Q: What does hybrid DFT (HSE06) give for TiNiPtAl (#216)?
A: The computed band gap is 0.0 eV.

Q: What does r2SCAN+SOC give for Nb$_2$Mo$_3$Al (#166)?
A: The volume is 17 Å³ per atom.

Task: estimate the DFT (LDA) result for Ge$_3$SnO$_8$ (#12).
Answer: computed smallest direct gap 1.289 eV

Task: estimate the r2SCAN+D3(BJ) result for Hf$_2$Sn$_2$Se$_3$S$_5$ (#8).
Answer: density 5.694 g/cm³, mean distance to the nearest neighbour 2.588 Å, lattice constant a 25.16 Å, lattice constant b 3.703 Å, lattice constant c 6.399 Å and β of the conventional cell 104.1 °

Task: estimate the DFT (r2SCAN) result for TiVGe (#25) (remark: doubtful).
Answer: Drude plasma energy (mean over directions) 3.485 eV

Task: estimate the mBEEF result for ZnAl2O4 spinel (Fd-3m) (-2.25% uniaxial strain along [111]).
Answer: volume 9 Å³ per atom
In experiments on unstrained ZnAl2O4 (Fd-3m), the volume is 9.44 Å³/atom (diffraction).

Task: estimate the AM05 result for BaPdH$_2$ (#166).
Answer: mean electron mass 0.29 electron masses

Q: What does r2SCAN+D3(BJ) give for W$_2$MoC$_2$Si (#8)?
A: The energy of formation is 0.1 eV per atom.